[SevenNet-l3i5+D3(BJ) (machine-learned potential)] TaNbP2 (Imm2): Hill shear modulus = 102.8 GPa, aggregate Young's modulus Y (VRH) = 263.1 GPa, isotropic Poisson ratio (VRH) = 0.279, longitudinal sound velocity v_l (polycrystalline) = 6.115 km s⁻¹, speed of sound (shear waves, polycrystal) = 3.386 km s⁻¹, Debye temperature derived from elastic moduli = 450.0 K
[GGA-PBE] InAl2Sb3 (P3m1), uniaxial strain ε = +0.5% along [1-100]: mean lateral strain ε_lat = -0.123 %
[LAK] MoTe2, two-dimensional (2D) nanosheet, biaxially strained in plane by +1%: IP = 4.97 eV
[CHGNet 0.3.0 (machine-learned potential)] La2IrIn8 (P4/mmm), +1.2% biaxial strain parallel to (001): volume per atom = 26.0 Å3/atom [lab value: unstrained La2IrIn8 (P4/mmm): volume 24.79 Å³/atom (293 K, diffraction)]
[MACE-MPA-0 (machine-learned potential)] YAlO3 (R32) (remark: without LO-TO splitting): top zone-centre optical mode = 676 cm-1
[LDA (VWN)] AgBa3N (P63/mmc): theoretical band gap E_g = 0.00 eV
[HSE] CuGaBr4, sheet: IP = 6.14 eV
[PBE+U] Eu2Mg7F18 (P-1): volume per atom = 12.2 Å3/atom
[MACE-MPA-0 (machine-learned potential)] SnSiO4 (P21) (remark: without LO-TO splitting): top zone-centre optical mode = 1035 cm-1
[PBE+D3(BJ)] beta-PbO, under +6.75% shear between [001] and [100]: strain energy per atom = 2.217 meV per atom, σ_shear = 0.562 GPa
[r²SCAN] OsFe3B8 (Amm2): N(E) within ~0.4 eV of E_F = 0.306 states/eV per atom
[PBE+D3(BJ)] WReS3Se (P3m1) (remark: without LO-TO splitting): top zone-centre optical mode = 413 cm-1